formula  symmetry  case  expt.  theory  theoretical band gap [eV]
HgPbS  P3m1  -  -  SCAN+rVV10  0.44
YInSc2Al2N6  Cm  -  -  RS-DDH  2.11
CdHg2TeSSe  P21  -  -  PBE0-1/3  1.81
BaMgS2O8  #148  -  -  HSE06  8.16
ordered Mg0.5Zn0.25Cd0.25Se  #8  -  -  HSE06  2.57
LuTiSi  #129  -  -  PBEsol  0.00
LiSrP  #187  -  -  GW (G0W0 from PBE)  1.33
LiTaIrAl  F-43m  -  -  rSCAN  0.43
chalcopyrite-type zinc germanium phosphide  -  +1.12% shear deformation between [100] and [001]  unstrained ZnGeP2 (chalcopyrite, I-42d): band gap = 2.2 eV (0 K, direct)  HISS+SOC  2.14
V4AgCuC2  #187  -  -  HSE06  0.00
MgZn2F6  #162  16 GPa  -  PBEsol  4.76
CaAg4P2  Cmmm  -1.6% biaxial strain in the (001) plane  -  LDA  0.00
CdZn2SeS2  #9  -  -  LDA  1.11
ordered Ga0.25Al0.75N  #215  biaxially strained by +0.75% in the (001) plane  Ga0.25Al0.75N (alloy, P63mc): band gap = 5.2 eV (film, doped, 295 K, photoluminescence)  PBEsol  3.21
Cu2HgSiSeS3  #8  -  -  GW (G0W0 from r2SCAN)  0.92
NaAgLi2ZrO4  Cm  -  -  RS-DDH  3.89